Computed values

crystal & space group & system & measured & theory & remark & result \\
\hline
PtCo2Si6(10-10) & P-3m1 & 13.2-Å-thick slab & - & DFT-r2SCAN & doubtful: it includes the strain energy of another functional's geometry & surface energy 1.78 J/m2 \\
B32 lithium aluminide(110) & - & 6.7-Å-thick slab & - & DFT-PBEsol & - & work function 4.10 eV \\
MoW2O9 & Cmmm & - & - & PBE+U & - & bulk modulus 170 GPa \\
ordered Cd0.5Zn0.5S0.5Se0.5 & P3m1 & - & Cd0.5Zn0.5S0.5Se0.5 (wurtzite, P63mc): band gap 2.43 eV (film, 300 K, optical transmission) & revPBE & - & computed widest gap near the Fermi level 1.598 eV; computed gap between filled and empty levels 1.598 eV \\
WAu2S4 & P-42m & atomically thin sheet, 2 layers thick & - & DFT-PBE & - & computed smallest direct gap 1.125 eV \\
Co2NiGe2(11-20) & P3m1 & 5.7-Å-thick slab & - & DFT (LDA) & - & work function 5.08 eV \\
ordered Ge1.5Si1.5N4 & Cc & C_N defect (site 1 of 8), substitution level 1/16 & - & DFT-PBE & - & lattice constant a 8.133 Å; lattice constant b 13.94 Å; lattice constant c 5.850 Å; mean distance from the doped site to its 3 nearest neighbours 1.882 Å; change in volume per atom 1.196 % \\
NbTiN2(001) & I4_1/amd & 8.7-Å-thick slab & - & DFT-PBE & - & density of states within about 0.2 eV of the Fermi level 0.522 states/eV per atom \\